crystal, symmetry, case, functional, mean atomic volume [A^3/atom], observed
tetragonal SrHfO3, -, -, WC, 13.5, -
Ca2Fe2PbO7, Cmc21, -, PBE+U, 12.5, -
HfZr2N3, P-6m2, -, PBEsol, 11.6, -
cubic SrTiO3, -, -, PBEsol, 11.8, volume = 11.91 Å³/atom (diffraction)
BaCd2S3, Cmmm, at 2 GPa, PBEsol, 25.6, -
Ti3Sn, Cmcm, +1% uniaxial strain along [010], PET-OMat-S (machine-learned potential), 18.1, -
La2ScAlO6, P4/mmm, -, r²SCAN, 12.1, -
TiSi, Cmmm, +2.25% biaxial strain in the (001) plane, PBEsol, 14.5, -
beta-GeBr4, -, -, MACE-MPA-0+D3(BJ) (machine-learned potential), 35.6, "volume = 34.68 Å³/atom (93 K, diffraction)"
MoSSe, P63mc, -, LDA+SOC, 18.1, -
CdGa2S4, Fd-3m, -2.4% uniaxial strain along [001], r²SCAN, 20.2, unstrained CdGa2S4 (I-4): volume = 22.37 Å³/atom (diffraction)
SiGe5P8, Pm, -, SevenNet-0 (machine-learned potential), 23.2, -